Simulation summary

Compound & Symmetry & Case & Method & Result & observed \\
\hline
orthorhombic Y2CoO4 & Cmce & - & PBE+U & unit cell dimension a 5.312 angstrom; lattice constant b 11.72 angstrom; c-axis length 5.661 angstrom & - \\
orthorhombic ZrCoH3 & Cmcm & - & PBEsol & unit cell dimension a 3.510 angstrom; lattice constant b 10.28 angstrom; c-axis length 4.229 angstrom; theoretical density 6.669 g cm⁻³; mean nearest-neighbour (NN) spacing 1.729 angstrom & a = 3.527, b = 10.463, c = 4.343 Å (powder, 298 K, diffraction, on the paper's own axes), density = 6.5 g/cm³ \\
CrNbSe4 & - & freestanding sheet & PBE & unit cell dimension a 3.493 angstrom; lattice constant b 5.947 angstrom; mean nearest-neighbour (NN) spacing 2.527 angstrom; z_max − z_min of the atomic positions 3.245 angstrom & - \\
Sn2CGe & P63mc & +1% biaxial strain in the (0001) plane & PBEsol & unit cell dimension a 3.937 angstrom; c-axis length 13.18 angstrom; theoretical density 6.045 g cm⁻³; mean nearest-neighbour (NN) spacing 2.322 angstrom; d_min(C–first shell) 2.197 angstrom; maximum first-shell bond length around carbon 2.351 angstrom & - \\